DFT results

ScV2Al4 [I4/mmm] by r2SCAN => net moment 0.00 μB per atom
Au3TaS4 [P-43m] by r2SCAN => volume 26.1 Å³ per atom
rutile manganese(II) fluoride [P42/mnm] by a study of an altermagnet's splitting in HSE06 (with r²SCAN+rVV10's k-mesh correction) => mean altermagnetic splitting in HSE06 0.059 eV
NaCd2GaTe4 [I-4m2] by HSEsol => energy of formation -0.46 eV per atom
ScV3O6 [P1] by r²SCAN+U => largest atomic moment 1.52 μB, magnetisation 0.00 T
VPS3 [R-3] by r²SCAN linear response, Monte Carlo => Néel temperature by linear response 366 K
Zn2FeO4 [C2/c] by r²SCAN+U => density 5.61 g/cm³, energy above competing phases 60 meV/atom
Zr5Al3B [P63/mcm], compare: mixture by PBE against the same mixture => energy in PBE above the mixture of its competing phases 52 meV per atom
LiCa2YO4 [Fmm2] by r2SCAN => net moment 0.00 μB per atom
calcium metagermanate (CaGeO3) [R-3c] by r2SCAN => volume 10.4 Å³ per atom [measured: CaGeO3 (Pnma): volume 10.32 Å³/atom (diffraction)]
KMo2Cl7 [C2] by HSE06 => calculated least direct gap 3.23 eV
Sr3Ir2O9 [C2] by r²SCAN+rVV10 => net moment 0.00 μB per atom
NbRh2Zn [Fm-3m] by PBE => net moment 0.00 μB per atom
TlAu3S2 [R-3m] by HSE06 => calculated least direct gap 1.91 eV
monoclinic GeP [C2/m] by r²SCAN+D4 => density 3.99 g/cm³, energy above competing phases -13 meV/atom [measured: GeP (tetragonal high-pressure phase (distorted NaCl), quenched, I4mm): density 4.9 g/cm³ (X-ray density)]
Na2SiH6 [Fm-3m] by HSE06 => calculated least direct gap 3.02 eV
BeGaAlTe4 [I-4] by r²SCAN+rVV10 => energy of formation -0.46 eV per atom
Rb2NiO3 [C2/c] by r²SCAN+U => density 4.63 g/cm³, energy above competing phases 75 meV/atom
CsAlTe2 [C2/c] by HSEsol => calculated band gap 2.76 eV
Li4CuO2F3 [C2/m] by r²SCAN+rVV10 => density 3.57 g/cm³, energy above competing phases 37 meV/atom, cohesive energy 4.31 eV/atom
CuAlSnS4 [I-4] by r2SCAN => calculated band gap 1.46 eV
Sc2CSe [R-3m] by r²SCAN+rVV10 => net moment 0.00 μB per atom
La2Pt2Sn [P4/mbm] by r2SCAN => density 10.56 g/cm³, energy above competing phases 15 meV/atom, cohesive energy 5.69 eV/atom, states at Fermi level 0.45 per eV per atom
AgAsSe2 [P21/c] by r2SCAN => energy of formation -0.12 eV per atom [measured: AgAsSe2 (phase not stated): formation enthalpy -54.4 kJ/mol, or -0.141 eV/atom (298 K, EMF)]